First-principles data

trigonal CuScSe₂ [P3m1] was studied in r²SCAN, where its mh* (harmonic average over directions) equals 0.405 m₀, its Voigt–Reuss–Hill shear modulus equals 31.53 GPa, its VRH-averaged elastic modulus E equals 83.11 GPa, its C11 equals 128.7 GPa and its C12 equals 53.85 GPa.
Within GGA-PBEsol, low-pressure magnesium boron nitride is found to have a C33 of 229.3 GPa, a C44 of 25.70 GPa, a Poisson's ratio (Hill) of 0.344, an aggregate compressional wave velocity VP of 8.016 km/s, a shear sound speed (polycrystalline) of 3.909 km/s and a θD from elastic constants of 565.1 K.
Within PET-MAD-S 1.6 (machine-learned potential), tetragonal AgAs₂Ca [P4/nmm] (remark: doubtful: it relaxed to a cell whose proportions differ from the given one's by over 8%; without LO-TO splitting) is found to have a highest-frequency Γ mode without LO–TO splitting of 183 cm-1.
Within PET-OMat-S (machine-learned potential), tetragonal AlFeGe [I4mm] is found to have a lowest ω_opt(Γ) (< 0 if imaginary) of 195.9 cm-1.
Within BEEF-vdW, Ti2WCr3 [P4/mmm] is found to have a cell volume per atom of 14.0 Å^3/atom.
Within LDA, C4H3N3 [Pc] (remark: doubtful) is found to have an effective mass of electrons of 3.47 m₀.
rhombohedral Co₆Fe₂NiSc₃ [R3̄m] was studied in PBEsol+SOC, where its calculated band gap equals 0.00 eV.
Within r²SCAN, Fe3CoN4 [P-43m] (+0.5% biaxial strain in the (001) plane) is found to have a cell volume per atom of 9.4 Å^3/atom.
Within HSE06, Sr5B3O9F [Cm] (on the lattice of Ca5B3O9F) is found to have a calculated Eg^dir of 6.383 eV.
triclinic C₆H₄ClNO₂ [P1̄] (at 4.5 GPa) was studied in PET-OMat-S+D3(BJ) (machine-learned potential), where its cell volume per atom equals 9.1 Å^3/atom. Measurements on C6H4ClNO2 (P-1) at ambient pressure find a volume of 11.04 Å³/atom (90 K, diffraction).
Within PET-OMat-S+D3(BJ) (machine-learned potential), rhombohedral HgLaSSb [R3̄m] (-3.6% biaxial strain in the (0001) plane) is found to have a cell volume per atom of 26.9 Å^3/atom.
Within HSE06, NiAs-type magnesium telluride is found to have a calculated band gap of 1.48 eV. As measured, MgTe (zincblende, F-43m) has a band gap of 3.4 eV (direct, low temperature).
Within MACE-MPA-0 (machine-learned potential), hexagonal lanthanum oxysulfide (+3% biaxial strain in the (0001) plane) is found to have a cell volume per atom of 20.6 Å^3/atom. Experiment gives unstrained La2O2S (P-3m1) a volume of 19.70 Å³/atom (diffraction).
Within r²SCAN, Co2FeSi [Fm-3m] is found to have a density of electronic states g(E) within roughly 0.2 eV on either side of the Fermi level of 0.180 states/eV per atom, an average Fermi velocity of 8.861 10⁵ m/s, a Voigt–Reuss–Hill shear modulus of 123.8 GPa, a VRH-averaged elastic modulus E of 314.1 GPa, a C11 of 339.6 GPa and a C12 of 169.2 GPa.
BaCuSeF [P4/nmm] (on the lattice of SrCuSeF) was studied in r²SCAN, where its effective mass of electrons equals 0.43 m₀.
Within r²SCAN, orthorhombic Ge₄Li₄Y₃ [Immm] (on the lattice of Y3Cu4Ge4) is found to have an incompressibility of 85 GPa.
orthorhombic K₂PdSe₂ [Cmc2₁] was studied in HSE06, where its calculated Eg^dir equals 2.359 eV and its median ħω of optical transitions equals 5.387 eV.
Within MACE-MPA-0 (machine-learned potential), TlNa2AgO2 [I4/mmm] is found to have a cell volume per atom of 17.8 Å^3/atom.
C2ZnN2 [I-42d] was studied in HSE06+D3, where its cell volume per atom equals 21.3 Å^3/atom.
trigonal Bi₄Mg₅Sr [P3̄m1] was studied in SevenNet-l3i5 (machine-learned potential), where its cell volume per atom equals 31.0 Å^3/atom.
Ta2HfSiC4 [P3m1] was studied in TM, where its E_f equals -0.04 eV/atom.
Within GGA-PBEsol, δ-AuSn [P63/mmc] (+1% biaxial strain in the (0001) plane) is found to have a density of electronic states g(E) within roughly 0.2 eV on either side of the Fermi level of 0.332 states/eV per atom, an average Fermi velocity of 11.49 10⁵ m/s, an energy difference ΔE with respect to the unstrained lattice of 2.001 meV atom⁻¹ and a ⟨σ∥⟩ (tension positive) of 1.571 GPa.
FePt2Ag [P4/mmm] (on the lattice of FePt2Zn) was studied in LDA, where its density of electronic states g(E) within roughly 0.2 eV on either side of the Fermi level equals 0.719 states/eV per atom, its average Fermi velocity equals 4.607 10⁵ m/s, its spin polarisation in the vicinity of the Fermi level equals -16.44 %, its maximum site-projected spin moment equals 2.722 μ_B, its E_MCA (positive: easy axis, negative: easy plane) equals 1.045 meV atom⁻¹ and its MAE per unit volume (positive for easy-axis anisotropy) equals 12.21 MJ/m³.
Pt3O8 [R-3] (+2% biaxial strain in the (0001) plane, other dimensions held) was studied in GGA-PBEsol, where its density of electronic states g(E) within roughly 0.4 eV on either side of the Fermi level equals 0.678 states/eV per atom, its energy difference ΔE with respect to the unstrained lattice equals 6.928 meV atom⁻¹ and its ⟨σ∥⟩ (tension positive) equals 5.350 GPa.
monoclinic Ba₂O₉SrTi₃ [Cm] was studied in vdW-DF-C09, where its cell volume per atom equals 12.5 Å^3/atom.
Hf5Ru4Co [P4/mmm] was studied in LDA+SOC, where its density of electronic states g(E) within roughly 0.2 eV on either side of the Fermi level equals 0.422 states/eV per atom.
hexagonal CGaMnZr [P6̄m2] was studied in GGA-PBEsol, where its density of electronic states g(E) within roughly 0.2 eV on either side of the Fermi level equals 0.602 states/eV per atom, its spin polarisation in the vicinity of the Fermi level equals -21.93 % and its maximum site-projected spin moment equals 1.378 μ_B.
trigonal ordered BiTeI₀.₅Cl₀.₅ [P3m1] was studied in rev-vdW-DF2, where its E_f equals -0.58 eV/atom.
Within PET-OMat-S (machine-learned potential), trigonal Ag₂Cu₃FeSn₆ [P3m1] (remark: without LO-TO splitting) is found to have a highest-frequency Γ mode without LO–TO splitting of 221 cm-1.
tetragonal CuGa₂MnRh₂Ti₂ [P4̄m2] was studied in PET-OMat-S (machine-learned potential), where its Voigt–Reuss–Hill shear modulus equals 71.31 GPa, its VRH-averaged elastic modulus E equals 187.8 GPa, its C11 equals 280.7 GPa, its C12 equals 96.30 GPa, its C13 equals 140.3 GPa and its C33 equals 220.7 GPa.
monoclinic BCdH₅ [C2/c] (-1.5% biaxial strain in the (001) plane) was studied in r²SCAN, where its effective mass of electrons equals 0.59 m₀.
Within GGA-PBEsol, trigonal BaTiO₃ (BTO) [P3m1] is found to have a cell volume per atom of 13.5 Å^3/atom. In the lab, BaTiO3 (R3m) shows a volume of 12.84 Å³/atom (diffraction).